Calculated properties

At the PBE level, Zr$_3$CN$_2$ in P-3m1, No. 164 (+2% biaxial (0001) strain at constant perpendicular cell length) shows a calculated band gap of 0.0 eV.
At the PBEsol level, LiPtInGa in F-43m, No. 216 shows a volume of 16 Å³/atom.
At the PBE level, Sn$_2$GeSiO$_8$ in Pmmm, No. 47 (under uniaxial strain of -1.6% in the [100] direction) shows a lattice constant a of 2.983 Å, a lattice constant b of 6.575 Å, a lattice constant c of 6.604 Å, a density of 5.975 g/cm³, a mean distance to the nearest neighbour of 1.939 Å and a shortest distance from Si to its first shell of neighbours of 1.876 Å.
According to r2SCAN, HfNbTi$_2$O$_8$ in Pmmm, No. 47 (ε$_{biax}$ = -2.4% in the (001) plane) has a calculated band gap of 0.0 eV.
At the PBEsol level, RuFe$_3$Sn$_4$ in R3, No. 146 shows a volume of 16 Å³/atom.
At the PBE level, SrPbSnTiO$_6$ in I-4, No. 82 shows a mean electron effective mass of 0.65 m_e.
Measurements on PbFCl (P4/nmm) find a volume of 20.31 Å³/atom (diffraction). According to PBEsol, PbFCl in P6$_3$/mmc, No. 194 has a volume of 20 Å³/atom.
At the PET-OMat-S (machine-learned potential) level, Ta$_2$O$_5$ (ditantalum pentoxide) in Pbam, No. 55 (+2.25% shear deformation between [010] and [100]) shows an energy relative to the unstrained cell of 0.631 meV/atom and a shear stress of 0.481 GPa.
According to PBEsol, Cd$_2$ZnSe$_3$ in P3m1, No. 156 has a shear modulus (Hill average) of 18.12 GPa, a Young's modulus (Hill average) of 49.01 GPa, an elastic constant C11 of 81.95 GPa, an elastic constant C12 of 41.24 GPa and an elastic constant C13 of 38.97 GPa.
According to PBEsol, TiHfSiN in R3m, No. 160 has a lattice constant a of 3.075 Å, a lattice constant c of 19.80 Å, a density of 8.247 g/cm³ and a mean distance to the nearest neighbour of 2.267 Å.
At the PBE level, LaFe$_{10}$Ga$_3$ in Fmm2, No. 42 shows a volume of 14 Å³/atom.
Experiment gives HCrO2 (phase not stated) an optical gap of 3.0 eV (n-type inner layer of passive film on Cr, pH 8.5 buffer, photocurrent spectroscopy). According to LDA, HCrO$_2$ in Cmcm, No. 63 has a calculated band gap of 0.5 eV.